DFT results

Task: estimate the r²SCAN result for the (100) surface of MgSc2Ga2 [P4/mbm] (7.2 Å film).
Answer: theoretical bandgap 0.00 eV

Q: What does HSE give for Cd2Zn2SnGeO8 [Pmm2]?
A: The theoretical bandgap is 2.08 eV.

Task: estimate the GGA-PBE result for T2-phase NaNbO3.
Answer: theoretical bandgap 1.71 eV
In the lab, NaNbO3 (Pbcm) shows a band gap of 3.48 eV.

Task: estimate the r2SCAN+SOC result for CuInO2(11-20) surface [P3m1] (6.9 Å thick film).
Answer: theoretical bandgap 0.00 eV

Q: What does GGA-PBE give for ordered Zr0.5Ti0.5O2(1 0 0) surface [I-4m2] (5.9 Å thick film)?
A: The theoretical bandgap is 2.57 eV.
In the lab, bulk Zr0.5Ti0.5O2 (alloy, Pbcn) shows a band gap of 3.65 eV (diffuse reflectance at room temperature).

Q: What does revPBE+D3 give for Cd2Zn3S4Te(11-20) surface [R3m] (6.1 Å thick film)?
A: The theoretical bandgap is 2.08 eV.

Q: What does GGA-PBEsol give for Ag2CeYSe4(1 0 0) surface [C2/m] (18.5 Å thick film) (remark: doubtful: the gap is so narrow that the bands may be crossed or inverted)?
A: The theoretical bandgap is 0.03 eV.

Task: estimate the GGA-PBEsol result for Ga3P2As [Imm2].
Answer: theoretical bandgap 1.30 eV

Q: What does PBE0@PBE give for Ba2MoWO8 [I-4]?
A: The theoretical bandgap is 6.72 eV.

Task: estimate the PBE+D3(BJ) result for a sheet of ordered MoS0.5Se1.5 [P2/m] (3 ML).
Answer: theoretical bandgap 0.84 eV

Q: What does HSE give for ordered Cd0.5Hg0.5Te(1 1 0) surface [Pmc2_1] (8.0 Å thick film)?
A: The theoretical bandgap is 1.69 eV.

Task: estimate the HSE result for HfO2 [P42/nmc].
Answer: theoretical bandgap 6.33 eV
Measurements on HfO2 (phase not stated) find a band gap of 5.8 eV (approximate).